Computed values

compound	space group	case	expt.	theory	remark	result
ScTe2	P-1	-	-	DFT-r2SCAN	-	DOS near E_F (about ±0.4 eV) 0.129 states/eV per atom; maximum zone-centre phonon frequency ω_max of the modelled cell 243.1 1/cm
CaO2	Pna21	-	-	DFT-r2SCAN	without LO-TO splitting	highest optical phonon frequency at Γ 889 1/cm
GaLuRb2BrCl5	No. 1	-	-	DFT-PBEsol	-	one-third of the trace of the high-frequency dielectric tensor 3.289; long-wavelength refractive index n_∞ averaged over polarisation directions 1.813
Cd2Zn2Se3Te	R3m	-	-	DFT-PBEsol	-	frequency of the lowest Γ-point optical mode (negative values denote imaginary frequencies) 28.95 1/cm
Sr2MgMoO6 (strontium magnesium molybdenum oxide)	No. 225	-	-	DFT-PBEsol	-	maximum zone-centre phonon frequency ω_max of the modelled cell 833.9 1/cm
HfZrO4 (hafnium zirconate)	No. 65	ε_biax = +0.5% in the (100) plane	-	PET-MAD-S 1.6 (machine-learned potential)	-	atomic volume 12.8 A^3/atom
LaSeF (lanthanum fluoroselenide)	No. 186	-	-	DFT-r2SCAN	-	hole effective mass (harmonic mean over directions) 2.062 m₀
Cd3HgSe4	No. 215	in the HgZn3Se4 lattice	-	DFT-HSE06	-	average nearest-neighbor distance ⟨d_NN⟩ 2.517 Å; ⟨d⟩ from the Cd site to its 4 NNs 2.514 Å
Zn2CdMgS4	No. 111	ε_biax = -1% in the (001) plane	-	PET-OMAD-S (machine-learned potential)	-	frequency of the lowest Γ-point optical mode (negative values denote imaginary frequencies) 66.17 1/cm
Zn2SSe	No. 115	under biaxial strain of +2.4% in the (001) plane, other dimensions fixed	-	DFT-r2SCAN	-	frequency of the lowest Γ-point optical mode (negative values denote imaginary frequencies) 66.65 1/cm; one-third of the trace of the high-frequency dielectric tensor 5.955; long-wavelength refractive index n_∞ averaged over polarisation directions 2.440; refractive index difference n_e − n_o -0.024
Hg2SeTe	No. 156	under uniaxial strain of +2.25% in the [1-100] direction, other dimensions fixed	-	Stillinger-Weber (force field)	without LO-TO splitting	highest optical phonon frequency at Γ 203 1/cm
ZrHf3N2S2	No. 156	-	-	DFT-PBEsol	-	room-temperature resistivity 23.5 μΩ·cm
HfK2Cl2I4	No. 12	-	-	PBEsol+SOC	doubtful: it includes the strain energy of another functional's geometry	E_f -1.56 eV/atom
AgInS2 (AIS)	No. 156	-	AgInS2 (R-3m): volume = 19.76 Å³/atom (diffraction)	DFT-PBEsol	-	atomic volume 24.1 A^3/atom
CaBaSe2	No. 166	in the BaCaTe2 lattice	-	r2SCANh	-	theoretical energy band gap 3.15 eV
Al2GaN3	No. 36	-	Al2GaN3 (alloy, P63mc): band gap = 4.87 eV (film, optical transmittance and reflectance)	DFT-HSE06	-	theoretical lowest direct band-gap energy E_dir 4.802 eV
AlHg3La	No. 107	-	-	DFT-PBEsol	-	frequency of the lowest Γ-point optical mode (negative values denote imaginary frequencies) 33.84 1/cm
Cd2Mn2SeTe3	P3m1	on the lattice of Cd2Zn2SeTe3	-	HSE03	-	net magnetic moment μ 1.25 Bohr magnetons per atom
Zn3Cd3S2Te4	No. 156	-	-	Stillinger-Weber (force field)	without LO-TO splitting	highest optical phonon frequency at Γ 390 1/cm
CdGaCsBr6	No. 149	-	-	DD-r2SCANH	-	theoretical energy band gap 5.30 eV
Na2SnTeO6	R3	-	Na2SnTeO6 (P21/c): volume = 11.35 Å³/atom (diffraction)	DFT-r2SCAN	-	atomic volume 13.0 A^3/atom
CaAu2SiSTe3	Cm	-	-	DFT-r2SCAN	doubtful	hole effective mass (harmonic mean over directions) 0.376 m₀
AlBaSiN3	No. 4	-	-	DFT-r2SCAN	-	atomic volume 12.7 A^3/atom
Au2CdSnS3Se	Cm	on the lattice of Ag2CdSnS3Se	-	DFT-HSE06	-	frequency of the lowest Γ-point optical mode (negative values denote imaginary frequencies) 12.06 1/cm